DFT results

We ran r2SCAN+D3(BJ) on ZnSiN2 (space group R3m) (at 15 GPa) and found that its volume per atom is 10 Å3/atom.

When GeSiC2 (space group R3m) (at 20 GPa) is calculated with DFT (LDA), the volume per atom is 10 Å3/atom.

When ordered In0.25Ga0.25Al0.5N (space group P-42m, No. 111) (+2% biaxial strain in the (001) plane) is calculated with vdW-DF, the volume per atom is 13 Å3/atom.

We ran r2SCAN+D3(BJ) on AlPS2Se2 (space group C2, No. 5) and found that its volume per atom is 24 Å3/atom.

We ran DFT (LDA) on ordered CuIn0.5Ga0.5Se2 (space group I-42m, No. 121) and found that its volume per atom is 22 Å3/atom.

When LiLuNiSn (space group F-43m, No. 216) (-2% biaxial strain in the (001) plane) is calculated with DFT-HSE06, the volume per atom is 16 Å3/atom.

We ran DFT-PBEsol on ordered In0.75Al0.25P0.5Sb0.5 (space group Cmm2, No. 35) and found that its volume per atom is 28 Å3/atom.

We ran r2SCAN+D3(BJ) on LaCu4In (space group F-43m, No. 216) (-2% biaxial strain in the (001) plane) and found that its volume per atom is 16 Å3/atom.

We ran SOGGA on MgVO3 (space group Cmcm, No. 63) and found that its volume per atom is 14 Å3/atom. In experiments on MgVO3 (Cmmm), the volume is 13.88 Å³/atom (diffraction).

When TiAgB (space group Cmcm, No. 63) is calculated with DFT-PBEsol, the volume per atom is 12 Å3/atom.

When CrFe4 (space group I4/mmm, No. 139) is calculated with TM (remark: doubtful), the volume per atom is 11 Å3/atom.

We ran BEEF-vdW on HfZr2Au (space group P4/mmm) and found that its volume per atom is 22 Å3/atom.

When wurtzite MgTe (space group P6_3mc, No. 186) is calculated with PBEsol+D3(BJ), the volume per atom is 32 Å3/atom. In experiments on it, the volume is 33.00 Å³/atom (diffraction).

When trigonal silver fulminate (AgNCO) (space group R-3, No. 148) is calculated with r2SCAN+D3(BJ)-ATM, the volume per atom is 16 Å3/atom. When AgNCO (R-3) is measured, the volume is 16.27 Å³/atom (diffraction).

When Ta3IrGa5 (space group P-62m, No. 189) is calculated with DFT-PBEsol, the volume per atom is 16 Å3/atom.

When Ga2Te5 (space group I4/m) is calculated with PET-OMAD-S (machine-learned potential), the volume per atom is 30 Å3/atom.

When ordered CdGeAs0.5PSb0.5 (space group C2, No. 5) is calculated with B3LYP+SOC, the volume per atom is 27 Å3/atom.

We ran HSE12 on VMo2N3 (space group R32) and found that its volume per atom is 9 Å3/atom.

We ran PET-MAD-S 1.6 (machine-learned potential) on 2H-Si0.5Ge0.5 and found that its volume per atom is 21 Å3/atom.

When TaSiP (space group P4/nmm, No. 129) is calculated with r2SCAN+SOC, the volume per atom is 15 Å3/atom.

When In3PAsSb (space group P3m1, No. 156) is calculated with r2SCAN+SOC, the volume per atom is 30 Å3/atom.

When TiPd7 (space group Fm-3m, No. 225) (-1.5% biaxial strain in the (001) plane) is calculated with PET-OMat-S (machine-learned potential), the volume per atom is 15 Å3/atom.

When TaCoNiCu (space group Pmmm, No. 47) is calculated with PET-OMat-S (machine-learned potential), the volume per atom is 13 Å3/atom.

We ran PBEsol+D3(BJ) on Zn2Al2Se5 (space group P-3m1, No. 164) and found that its volume per atom is 21 Å3/atom.

We ran PET-OMAD-S (machine-learned potential) on Ba5Sb2P2 (space group Cc, No. 9) and found that its volume per atom is 35 Å3/atom.

We ran DFT-r2SCAN on ZnSe (space group P4_2/mnm, No. 136) and found that its volume per atom is 24 Å3/atom. In the lab, ZnSe (F-43m) shows a volume of 22.76 Å³/atom (diffraction).

We ran DFT-HSE06 on Fr5CuO2Te (space group P4/mmm, No. 123) (-2% biaxial strain in the (110) plane) and found that its volume per atom is 39 Å3/atom.

When Sn3Ge8Si (space group P3m1) is calculated with AM05, the volume per atom is 26 Å3/atom.

When CaZrP2O8 (space group C2/m, No. 12) is calculated with r2SCAN+D3(BJ), the volume per atom is 13 Å3/atom.

When Mg2ScPb (space group P4/mmm, No. 123) is calculated with DFT-HSE06, the volume per atom is 23 Å3/atom.

We ran DFT-r2SCAN on Pt2Ni4AlGe5 (space group I4/mmm, No. 139) and found that its volume per atom is 13 Å3/atom.

We ran optB88-vdW on ordered MgSe0.5Te0.5 (space group R-3m, No. 166) (+1% uniaxial strain along [1-100]) and found that its volume per atom is 24 Å3/atom.